DFT results

In experiments on GeO2 (phase not stated), the formation enthalpy is -538 kJ/mol (298 K). With DFT (PBEsol), we obtain for α-cristobalite germanium(IV) oxide (P41212) a formation energy from the elements of -1.70 eV per atom.
In the lab, undoped Si3N4 (P31c) shows an optical gap of 5.6 eV (powder, diffuse reflectance edge). Calculations on an Al_{Si} center (site 2 of 2) in alpha-trisilicon tetranitride (1 out of 12) with DFT (PBE) yield a theoretical maximum bandgap in the neighbourhood of the Fermi energy of 4.593 eV and a theoretical energy gap between occupied and unoccupied states of 0.000 eV.